## La-Ga compound LaGa2 [No. 191]
DFT-PBEsol results
lattice constant a: 4.273 Å
lattice constant c: 4.379 Å
measured: a = 4.32, c = 4.427 Å (C32)

## 1T-HfS2, Cl_S, sublattice concentration 1/18
PBE+D3(BJ) results
lattice constant a: 3.594 Å
lattice constant c: 5.791 Å
mean distance from the doped site to its 3 nearest neighbours: 2.669 Å
change in volume per atom: -0.155 %

## pseudobrookite-type MgTi2O5
DFT-PBE results
lattice constant a: 3.753 Å
lattice constant b: 9.815 Å
lattice constant c: 10.12 Å
density: 3.562 g/cm³
mean distance to the nearest neighbour: 1.899 Å
shortest distance between two atoms: 1.811 Å
measured: a = 3.745, b = 9.749, c = 9.991 Å (powder XRD, on the paper's own axes), density 3.58 g/cm³

## tetragonal BaTiO3
DFT-PBE results
lattice constant a: 3.996 Å
lattice constant c: 4.227 Å
density: 5.735 g/cm³
mean distance to the nearest neighbour: 2.093 Å
mean distance from Ba to its 4 nearest neighbours: 2.819 Å
measured: a = 3.996, c = 4.031 Å (neutron powder diffraction), density 6.02 g/cm³ (300 K)

## AlB2P2As [P3m1]
DFT-PBEsol results
lattice constant a: 3.344 Å
lattice constant c: 8.982 Å
density: 3.540 g/cm³
mean distance to the nearest neighbour: 2.070 Å
shortest distance between two atoms: 1.968 Å

## ordered Ge0.25Si0.75 [No. 8], As_Ge (site 2 of 2), doped with 12.5% arsenic
DFT-r2SCAN results
lattice constant a: 13.90 Å
lattice constant b: 3.940 Å
lattice constant c: 6.303 Å
mean distance from the doped site to its 4 nearest neighbours: 2.404 Å
change in volume per atom: -0.177 %

## WSiC2 [No. 156], P_C (next to 4 Si), sublattice concentration 1/16
DFT-r2SCAN results
lattice constant a: 3.143 Å
lattice constant c: 11.15 Å
mean distance from the doped site to its 4 nearest neighbours: 2.203 Å
change in volume per atom: 3.025 %

## sudburyite (PdSb)
DFT-PBEsol results
lattice constant a: 4.087 Å
lattice constant c: 5.573 Å
measured: a = 4.078, c = 5.592 Å (B8_1 (NiAs type))

## NbMoS3Se [No. 156], Br_S (site 2 of 3), sublattice concentration 1/12
PBE+D3(BJ) results
lattice constant a: 3.262 Å
lattice constant c: 12.07 Å
mean distance from the doped site to its 3 nearest neighbours: 2.586 Å
change in volume per atom: 0.188 %

## Mo4S3Se2Te3 [P3m1], Bi substituting for Te (site 2 of 3), 1 in 9
PBE+D3(BJ) results
lattice constant a: 3.291 Å
lattice constant c: 25.79 Å
mean distance from the doped site to its 3 nearest neighbours: 2.874 Å
change in volume per atom: 0.068 %

## rock salt AlAs [No. 225]
DFT-PBEsol results
lattice constant a: 5.254 Å
density: 4.667 g/cm³
mean distance to the nearest neighbour: 2.627 Å
shortest distance between two atoms: 2.627 Å
measured: AlAs (zincblende, F-43m): density 3.74 g/cm³ (300 K)

## rock salt NiO
DFT (LDA) results
remark: doubtful
lattice constant a: 4.048 Å
density: 7.477 g/cm³
mean distance to the nearest neighbour: 2.024 Å
shortest distance between two atoms: 2.024 Å
measured: a = 4.17 Å (rock-salt, paramagnetic phase, approximate), density 6.7 g/cm³ (bunsenite, synthetic)

## platinum palladium telluride (PtPdTe4) [No. 12]
DFT-PBEsol results
lattice constant a: 12.37 Å
lattice constant b: 4.038 Å
lattice constant c: 7.000 Å
density: 9.339 g/cm³
mean distance to the nearest neighbour: 2.692 Å
β of the conventional cell: 124.4 °

## HfZrS3Se [P3m1]
PBE+D3(BJ) results
lattice constant a: 3.643 Å
lattice constant c: 11.63 Å

## scandium indium aluminum nitride (Sc2InAlN4) [No. 10], Sn_In, sublattice concentration 1/4
DFT-PBE results
lattice constant a: 5.417 Å
lattice constant b: 3.175 Å
lattice constant c: 5.490 Å
mean distance from the doped site to its 6 nearest neighbours: 2.216 Å
change in volume per atom: -0.449 %

## CdCl2-type CoCl2 [No. 166]
rev-vdW-DF2 results
lattice constant a: 3.478 Å
lattice constant c: 17.13 Å
density: 3.604 g/cm³
mean distance to the nearest neighbour: 2.415 Å
mean spacing of the layers: 5.712 Å
measured: a = 3.55 Å, density 3.36 g/cm³ (hexagonal, 298 K)

## nickel boride (NiB), slab cut parallel to the (001) plane, thickness ≈ 9 Å
DFT-PBEsol results
lattice constant a: 2.891 Å
lattice constant b: 7.310 Å
mean distance to the nearest neighbour: 1.929 Å
height between the outermost atoms: 7.344 Å

## GaPO4 [No. 82]
DFT-PBE results
lattice constant a: 5.000 Å
lattice constant c: 7.493 Å

## calcium boride (CaB6) [No. 221], Na_Ca, sublattice concentration 1/4
DFT-r2SCAN results
lattice constant a: 4.140 Å
mean distance from the doped site to its 24 nearest neighbours: 3.043 Å
change in volume per atom: 0.108 %

## marcasite-type RuSb2, Fe_Ru, sublattice concentration 1/8
DFT-PBEsol results
lattice constant a: 5.936 Å
lattice constant b: 6.636 Å
lattice constant c: 3.169 Å
mean distance from the doped site to its 6 nearest neighbours: 2.578 Å
change in volume per atom: -0.922 %

## rock salt SnTe
DFT-PBEsol results
lattice constant a: 6.277 Å
measured: a = 6.327 Å (NaCl type, 300 K, Sn-saturated)

## Fe-Co-Pd-Ni compound Fe4CoPdNi2 [No. 38]
DFT-PBEsol results
lattice constant a: 4.136 Å
lattice constant b: 5.069 Å
lattice constant c: 8.748 Å

## molybdenum iron boride (MoFe2B4) [No. 71]
DFT-PBE results
lattice constant a: 2.983 Å
lattice constant b: 3.099 Å
lattice constant c: 12.61 Å
density: 7.151 g/cm³
mean distance to the nearest neighbour: 1.947 Å
shortest distance between two atoms: 1.787 Å
measured: a = 2.987, b = 3.097, c = 12.75 Å (single crystal, 293 K, single-crystal X-ray diffraction, on the paper's own axes)

## ordered Mg0.5Zn0.5O [No. 24], (100) biaxial strain, ε∥ = -1%
DFT-PBEsol results
lattice constant a: 4.497 Å
lattice constant b: 4.610 Å
lattice constant c: 9.100 Å

## indium aluminum nitride (In5AlN6) [No. 156]
DFT-PBE results
lattice constant a: 3.504 Å
lattice constant c: 17.11 Å

## hexagonal NiSe [P63/mmc]
DFT-PBEsol results
lattice constant a: 3.651 Å
lattice constant c: 5.106 Å
measured: a = 3.66 Å (β, hP4)

## calcium copper phosphide (Ca2Cu6P5) [No. 139]
DFT-r2SCAN results
lattice constant a: 3.992 Å
lattice constant c: 24.43 Å
measured: a = 4.015, c = 24.657 Å

## Ga2TeSe [R3m]
r2SCAN+D3(BJ) results
lattice constant a: 3.922 Å
lattice constant c: 24.66 Å
density: 5.249 g/cm³
mean distance to the nearest neighbour: 2.495 Å
mean spacing of the layers: 8.218 Å

## TaTi2C2Si [No. 156]
DFT-PBEsol results
lattice constant a: 3.075 Å
lattice constant c: 17.66 Å

## strontium copper antimonide (SrCuSb) [No. 194]
DFT-PBEsol results
lattice constant a: 4.473 Å
lattice constant c: 8.751 Å
density: 5.978 g/cm³
mean distance to the nearest neighbour: 2.850 Å
shortest distance between two atoms: 2.583 Å
measured: a = 4.527, c = 8.749 Å (295 K, powder XRD)

## hafnium tin sulfide (HfSnS4) [No. 12], Al_Sn, doped with 25% aluminum
PBE+D3(BJ) results
lattice constant a: 12.81 Å
lattice constant b: 3.599 Å
lattice constant c: 6.322 Å
mean distance from the doped site to its 6 nearest neighbours: 2.454 Å
change in volume per atom: -3.722 %

## Zn6SeTe5 [No. 156]
DFT-PBEsol results
lattice constant a: 4.235 Å
lattice constant c: 20.89 Å